Computed values

According to SevenNet-l3i5 (machine-learned potential), rhombohedral GaCuO$_2$ (space group R3m) (under biaxial strain of +1.2% in the (10$\bar{1}$0) plane) has a volume per atom of 12.5 A^3/atom. As measured, unstrained GaCuO2 (R-3m) has a volume of 11.32 Å³/atom (diffraction).
According to SCAN, cubic In$_3$ScN$_4$ (space group Pm$\bar{3}$m) (under biaxial strain of -4.5% in the (001) plane) has a volume per atom of 11.7 A^3/atom.
According to PET-OMat-S (machine-learned potential), monoclinic Pd$_3$PtGe$_4$ (space group Pm) has a volume per atom of 16.7 A^3/atom.
According to PBE, cubic GaIn$_3$P$_4$ (space group P$\bar{4}$3m) (under biaxial strain of +1.2% in the (111) plane) has a volume per atom of 25.4 A^3/atom.
At the LDA level, trigonal HgCd$_5$S$_2$Se$_4$ (space group P3m1) (under biaxial strain of +1.6% in the (0001) plane) shows a volume per atom of 26.8 A^3/atom.
According to PBEsol, monoclinic Nb$_2$NAsO (space group P2/m) (under an applied pressure of 4 GPa) has a volume per atom of 17.5 A^3/atom.
At the PET-OMAD-S (machine-learned potential) level, W3MoO12 (space group I4mm) (-1.6% uniaxial strain along [110]) shows a volume per atom of 13.9 A^3/atom.
According to PBE, monoclinic TiWTa$_4$C$_6$ (space group C2/m) has a volume per atom of 10.9 A^3/atom.